{"compound": "tetragonal CaNiGa6", "space_group": "P4/mmm", "system": "aluminum replacing gallium (AlGa) (9-fold site), on 1 of 24 sublattice sites", "method": "DFT (r2SCAN)", "unit cell dimension a [angstrom]": 4.182, "c [angstrom]": 8.066, "mean distance between the dopant and its 9 nearest neighbours [angstrom]": 2.715, "ΔV/V (per-atom volumes) [%]": -0.065}
{"compound": "orthorhombic Cs4Au2AsSb", "space_group": "Amm2", "system": "silicon replacing antimony (SiSb), on 1 of 4 sublattice sites", "method": "DFT (r2SCAN)", "unit cell dimension a [angstrom]": 7.032, "b-axis lattice constant [angstrom]": 11.35, "c [angstrom]": 7.873, "mean distance between the dopant and its 2 nearest neighbours [angstrom]": 2.404, "ΔV/V (per-atom volumes) [%]": -1.218}
{"compound": "monoclinic Cd3Zn2Te5", "space_group": "Cm", "method": "hybrid DFT (HSE06)", "unit cell dimension a [angstrom]": 15.01, "b-axis lattice constant [angstrom]": 4.511, "c [angstrom]": 11.08, "mass per unit volume [g/cc]": 5.623, "mean nearest-neighbour (NN) spacing [angstrom]": 2.716, "conventional unit cell angle β [deg]": 119.4}
{"compound": "orthorhombic GaBNP", "space_group": "Pmc21", "system": "germanium replacing boron (GeB), on 1 of 8 sublattice sites", "method": "DFT (r2SCAN)", "unit cell dimension a [angstrom]": 3.280, "b-axis lattice constant [angstrom]": 5.819, "c [angstrom]": 5.148, "mean distance between the dopant and its 2 nearest neighbours [angstrom]": 1.901, "ΔV/V (per-atom volumes) [%]": 4.033}
{"compound": "LaMn3Rh3P4", "space_group": "P-6m2", "method": "DFT-PBEsol", "unit cell dimension a [angstrom]": 6.814, "c [angstrom]": 3.633, "mass per unit volume [g/cc]": 8.371, "mean nearest-neighbour (NN) spacing [angstrom]": 2.429, "mean La–neighbor distance (12 nearest neighbors) [angstrom]": 2.986}
{"compound": "YMn2Pd9", "space_group": "P4/mmm", "system": "Li substituting for Pd (site 2 of 4), 1 in 18", "method": "DFT-PBEsol", "remark": "not the ground state", "unit cell dimension a [angstrom]": 3.922, "c [angstrom]": 11.73, "mean distance between the dopant and its 12 nearest neighbours [angstrom]": 2.735, "ΔV/V (per-atom volumes) [%]": -0.413}
{"compound": "trigonal LiGeBiTe3", "space_group": "P3m1", "method": "hybrid DFT (HSE06)", "unit cell dimension a [angstrom]": 4.303, "c [angstrom]": 10.72, "mass per unit volume [g/cc]": 6.486, "mean nearest-neighbour (NN) spacing [angstrom]": 2.983, "minimum interatomic distance [angstrom]": 2.885}
{"compound": "tetragonal Ni4Cu3Zn", "space_group": "I4/mmm", "method": "DFT (r2SCAN)", "unit cell dimension a [angstrom]": 3.970, "c [angstrom]": 11.21, "mass per unit volume [g/cc]": 9.227, "mean nearest-neighbour (NN) spacing [angstrom]": 2.421, "minimum interatomic distance [angstrom]": 2.416}
{"compound": "Cu2CdSiSSe3", "space_group": "Cm", "method": "DFT (r2SCAN)", "unit cell dimension a [angstrom]": 8.003, "b-axis lattice constant [angstrom]": 8.029, "c [angstrom]": 6.657, "mass per unit volume [g/cc]": 5.171, "mean nearest-neighbour (NN) spacing [angstrom]": 2.293, "mean Si–neighbor distance (4 nearest neighbors) [angstrom]": 2.264}
{"compound": "ZrPd2Sb", "space_group": "P63/mmc", "method": "DFT (r2SCAN)", "unit cell dimension a [angstrom]": 4.449, "c [angstrom]": 8.723, "mass per unit volume [g/cc]": 9.458, "mean nearest-neighbour (NN) spacing [angstrom]": 2.749, "minimum interatomic distance [angstrom]": 2.697}
{"compound": "monoclinic IrSbP", "space_group": "P21/c", "method": "hybrid DFT (HSE06)", "unit cell dimension a [angstrom]": 6.201, "b-axis lattice constant [angstrom]": 6.162, "c [angstrom]": 6.230, "mass per unit volume [g/cc]": 10.42, "mean nearest-neighbour (NN) spacing [angstrom]": 2.410, "conventional unit cell angle β [deg]": 112.6}
{"compound": "filled skutterudite LaRu4As12", "space_group": "Im-3", "system": "Ir substituting for Ru, 1 in 8", "method": "DFT (r2SCAN)", "unit cell dimension a [angstrom]": 8.547, "mean distance between the dopant and its 6 nearest neighbours [angstrom]": 2.476, "ΔV/V (per-atom volumes) [%]": 0.089}
{"compound": "tetragonal Y2IrIn", "space_group": "P4/mmm", "method": "DFT (r2SCAN)", "unit cell dimension a [angstrom]": 3.468, "c [angstrom]": 7.758}
{"compound": "SrPdZnSn2", "system": "(100) thin film, thickness ≈ 9 Å, indices referred to the ordered cell", "method": "DFT-PBEsol", "unit cell dimension a [angstrom]": 4.528, "b-axis lattice constant [angstrom]": 11.27, "mean nearest-neighbour (NN) spacing [angstrom]": 2.800, "thickness between the outermost atoms [angstrom]": 7.185}
{"compound": "tetragonal Al2CS", "space_group": "P-4m2", "system": "germanium replacing carbon (GeC), on 1 of 8 sublattice sites", "method": "DFT (r2SCAN)", "unit cell dimension a [angstrom]": 3.505, "c [angstrom]": 5.170, "mean distance between the dopant and its 4 nearest neighbours [angstrom]": 2.353, "ΔV/V (per-atom volumes) [%]": 4.720}
{"compound": "tetragonal BaLa2MnS5", "space_group": "I4/mcm", "method": "DFT-PBEsol", "remark": "not the ground state", "unit cell dimension a [angstrom]": 7.890, "c [angstrom]": 13.49, "observed": "a = 7.997, c = 13.854 Å (diffraction)"}
{"compound": "orthorhombic Ta3W3Mo2", "space_group": "Immm", "method": "DFT (r2SCAN)", "unit cell dimension a [angstrom]": 3.204, "b-axis lattice constant [angstrom]": 4.551, "c [angstrom]": 18.10, "mass per unit volume [g/cc]": 16.19, "mean nearest-neighbour (NN) spacing [angstrom]": 2.735, "minimum interatomic distance [angstrom]": 2.691}
{"compound": "monoclinic MnCrF5", "space_group": "C2/c", "system": "gallium replacing manganese (GaMn), on 1 of 4 sublattice sites", "method": "DFT (r2SCAN)", "unit cell dimension a [angstrom]": 8.583, "b-axis lattice constant [angstrom]": 6.221, "c [angstrom]": 7.500, "ΔV/V (per-atom volumes) [%]": -0.089}
{"compound": "rhombohedral ScGaO3", "space_group": "R3", "system": "titanium replacing scandium (TiSc) (site 1 of 2), on 1 of 8 sublattice sites", "method": "hybrid DFT (HSE06)", "unit cell dimension a [angstrom]": 5.138, "c [angstrom]": 14.74, "mean distance between the dopant and its 6 nearest neighbours [angstrom]": 2.068, "ΔV/V (per-atom volumes) [%]": -0.282}
{"compound": "rhombohedral Sc2FeCo3", "space_group": "R-3m", "system": "nickel replacing iron (NiFe), on 1 of 4 sublattice sites", "method": "DFT (r2SCAN)", "unit cell dimension a [angstrom]": 4.940, "c [angstrom]": 11.79, "mean distance between the dopant and its 6 nearest neighbours [angstrom]": 2.441, "ΔV/V (per-atom volumes) [%]": -0.363}
{"compound": "triclinic PtGe2", "space_group": "P-1", "method": "DFT (r2SCAN)", "unit cell dimension a [angstrom]": 6.166, "b-axis lattice constant [angstrom]": 6.250, "c [angstrom]": 6.318}
{"compound": "TiTaNiAl5", "space_group": "P4/mmm", "system": "Ge substituting for Al (next to 8 Al and 4 Ta), 1 in 20", "method": "DFT (r2SCAN)", "unit cell dimension a [angstrom]": 3.785, "c [angstrom]": 8.447, "mean distance between the dopant and its 12 nearest neighbours [angstrom]": 2.834, "ΔV/V (per-atom volumes) [%]": 0.033}
{"compound": "tetragonal Pt9CuZn2", "space_group": "P4/mmm", "system": "gold replacing zinc (AuZn), 12.5% Au doping", "method": "DFT (r2SCAN)", "unit cell dimension a [angstrom]": 3.891, "c [angstrom]": 11.69, "mean distance between the dopant and its 12 nearest neighbours [angstrom]": 2.800, "ΔV/V (per-atom volumes) [%]": 0.479}
{"compound": "In2MnZnF6", "space_group": "Fm-3m", "system": "Al substituting for Zn, 1 in 4", "method": "DFT (r2SCAN)", "unit cell dimension a [angstrom]": 8.339, "mean distance between the dopant and its 6 nearest neighbours [angstrom]": 1.839, "ΔV/V (per-atom volumes) [%]": -0.253}